Simulation summary

Calculations on the neutral Te vacancy in ordered InTe0.25Se0.25S0.5 (P3m1) (under -1.5% of biaxial strain in the (0001) plane (on the ordered crystal's own axes), 32-atom cell) with HSE06@PBE yield a calculated largest gap near E_F of 0.956 eV and a calculated energy gap between occupied and unoccupied states of 0.956 eV. Measurements on Hf0.5Ti0.5O2 (orthorhombic, Pbcn) find an optical gap of 3.42 eV (film, as deposited, indirect allowed transition, XPS Hf:Ti 0.48:0.52, optical absorption). With DFT (PBE), we obtain for the neutral Hf vacancy in ordered Hf0.5Ti0.5O2 (C2/m) (36-atom cell) (remark: doubtful: the moment doesn't fit the electron count, so bands are partly filled on this k-mesh) a calculated largest gap near E_F of 2.663 eV and a calculated energy gap between occupied and unoccupied states of 0.000 eV. As measured, undoped YNbO4 (C2/c) has a band gap of 4.1 eV (powder, absorption edge and luminescence excitation). With DFT (PBEsol), we obtain for substitutional N on the O site (4-fold site) in monoclinic YNbO4 (3.12% N) a calculated largest gap near E_F of 2.587 eV and a calculated energy gap between occupied and unoccupied states of 0.534 eV. Calculations on a neutral O interstitial in Ga5ScN6 (R3) (24-atom cell) with WC yield a calculated largest gap near E_F of 1.953 eV and a calculated energy gap between occupied and unoccupied states of 1.953 eV. Calculations on the neutral Te vacancy (next to 3 Ge and 3 Y) in Ge2Y2Te5 (P-3m1) (36-atom cell) with DFT-LDA (remark: doubtful) yield a calculated largest gap near E_F of 0.686 eV. With DFT (PBE), we obtain for LiAuS (Fddd) a calculated largest gap near E_F of 1.561 eV and a calculated energy gap between occupied and unoccupied states of 1.561 eV. Calculations on GeSi3C4 (P3m1) with PBEsol0 yield a calculated largest gap near E_F of 3.559 eV and a calculated energy gap between occupied and unoccupied states of 3.559 eV. With HSE03, we obtain for TiSiO4 (Cmmm) a calculated largest gap near E_F of 2.308 eV and a calculated energy gap between occupied and unoccupied states of 2.308 eV.